Simulation summary

NaCuTe in F-43m was studied in DFT-HSE06, where its theoretical band gap equals 1.70 eV. The (001) surface of Cs4SnTe4 in I-42m was studied in r2SCAN+rVV10, where its ionization potential equals 3.99 eV. Within DFT-HSE06, rhombohedral Ga₂SeS in R3m is found to have a theoretical band gap of 2.17 eV. tetragonal ZnSb₂ in I4₁/amd was studied in r2SCAN+rVV10, where its volume equals 29.9 Å³ per atom. Within r2SCAN+rVV10, monoclinic AuGaTiS₄ in P2₁/c is found to have a formation energy of -0.93 eV per atom. In the lab, FeS (P-62c) shows a volume of 15.08 Å³/atom (294 K, diffraction). Within r2SCAN+rVV10, orthorhombic iron(II) sulfide in Pnma is found to have a volume of 18.6 Å³ per atom. Within DFT-r2SCAN, BaY2O4 in Fd-3m is found to have a volume of 17.6 Å³ per atom. trigonal Ni₃BiN in P3 was studied in r2SCAN+rVV10, where its net magnetic moment equals 0.00 μB per atom. monoclinic Bi₂FePdO₆ in Pc was studied in r2SCAN+U+rVV10, where its theoretical least direct gap equals 0.88 eV. Within r2SCAN+U, BeMn3O4 in Pmn21 is found to have a largest atomic moment of 3.99 μB, a magnetisation of 0.00 T and a lead of parallel spins over the best other order of -150 meV per magnetic atom. Sb3Te7 in C2 was studied in r2SCAN+rVV10, where its formation energy equals -0.08 eV per atom. Within DFT-r2SCAN, trigonal Nb₄Mn₆AuGa in P3̄m1 is found to have a shear modulus of 83 GPa and a Young's modulus of 205 GPa. Within DFT-PBEsol, rhombohedral Zr₂Nb₄Mn₇ (0001) in R3̄m (no spin) is found to have a work function of 2.98 eV. triclinic SnWO₅ in P1̄ was studied in r2SCAN+rVV10, where its density equals 7.50 g/cm³, its energy above competing phases equals 24 meV/atom and its cohesive energy equals 5.88 eV/atom. Within r2SCAN+rVV10, monoclinic CrTi₃Se₆S₂ in C2/m is found to have a shear modulus of 23 GPa and a Young's modulus of 57 GPa. tetragonal Co₃Ge in P4/mmm was studied in DFT-r2SCAN, where its theoretical band gap equals 0.00 eV.